Computed values

Q: What does r2SCAN give for GdBiFe2O6 (Pmn21, no. 31)?
A: The net spin moment is 0.70 μB/atom.

Q: What does r2SCAN give for NaSn4(PO4)3 (R3c, no. 161)?
A: The formation energy from the elements is -2.07 eV/atom.

As measured, MgH4S2O9 (P21/c) has a volume of 10.22 Å³/atom (diffraction).
Task: estimate the r²SCAN+rVV10 result for Mg(HSO4)2·H2O (C2/c, no. 15).
Answer: volume 10.0 Å3/atom

Task: estimate the r²SCAN+rVV10 result for BaPtC2 (P4/nmm, no. 129).
Answer: volume 22.1 Å3/atom

Task: estimate the r2SCAN result for Zr2P2SeS (P4mm, no. 99).
Answer: formation energy from the elements -1.34 eV/atom

Q: What does r²SCAN+rVV10 give for K2NbVCl6 (P-3m1, no. 164)?
A: The theoretical density is 2.94 g/cm³, the decomposition energy ΔEd (compound minus competing phases) is 93 meV/atom and the cohesive energy per atom is 3.98 eV/atom.

Q: What does PBE give for Pd9As (C2/m, no. 12)?
A: The theoretical density is 11.12 g/cm³, the decomposition energy ΔEd (compound minus competing phases) is 4 meV/atom, the cohesive energy per atom is 3.79 eV/atom and the density of states at the Fermi energy is 1.34 per eV per atom.

When K2Cd3Te4 (orthorhombic) is measured, the density is 4.93 g/cm³ (193 K, X-ray density).
Task: estimate the r²SCAN+rVV10 result for K2Cd3Te4 (P42/mcm, no. 132).
Answer: theoretical density 4.97 g/cm³ and cohesive energy per atom 2.53 eV/atom

Q: What does r²SCAN+U give for AgFe3O6 (C2/m, no. 12)?
A: The formation energy from the elements is -1.16 eV/atom.

Q: What does r2SCAN give for CaRhF7 (P-1, no. 2) (remark: the magnetic order is undecided)?
A: The maximum local magnetic moment is 0.95 Bohr magnetons, the saturation magnetization is 0.19 T and the ferromagnetic stabilization energy relative to the lowest competing magnetic order is 0.0 meV per magnetic atom.

When Cu(OH)Cl (hexagonal) is measured, the density is 3.78 g/cm³.
Task: estimate the r²SCAN+rVV10 result for Cu(OH)Cl (P21).
Answer: theoretical density 3.61 g/cm³, decomposition energy ΔEd (compound minus competing phases) 39 meV/atom and cohesive energy per atom 3.54 eV/atom

Q: What does r²SCAN+U give for Li2VIO7 (P-1, no. 2)?
A: The theoretical density is 4.07 g/cm³ and the decomposition energy ΔEd (compound minus competing phases) is 39 meV/atom.

Experiment gives Li2CrO4 (phenacite structure, R-3) a density of 2.426 g/cm³.
Q: What does r2SCAN give for Li2CrO4 (I-42d, no. 122)?
A: The theoretical density is 2.67 g/cm³, the decomposition energy ΔEd (compound minus competing phases) is 13 meV/atom and the cohesive energy per atom is 4.70 eV/atom.

Experimentally, TlAgSe (TiNiSi type, Pnma) has a density of 8.93 g/cm³ (X-ray diffraction).
Q: What does r2SCAN give for TlAgSe (P4/nmm, no. 129)?
A: The theoretical density is 8.37 g/cm³, the decomposition energy ΔEd (compound minus competing phases) is -11 meV/atom and the cohesive energy per atom is 2.81 eV/atom.

Q: What does r²SCAN+D4 give for TaI4Br (P4/n, no. 85)?
A: The net spin moment is 0.00 μB/atom.

Task: estimate the r²SCAN+U result for Mg4Ni2U2O11 (I4/mmm, no. 139).
Answer: maximum local magnetic moment 1.62 Bohr magnetons, saturation magnetization 0.00 T and ferromagnetic stabilization energy relative to the lowest competing magnetic order -38.5 meV per magnetic atom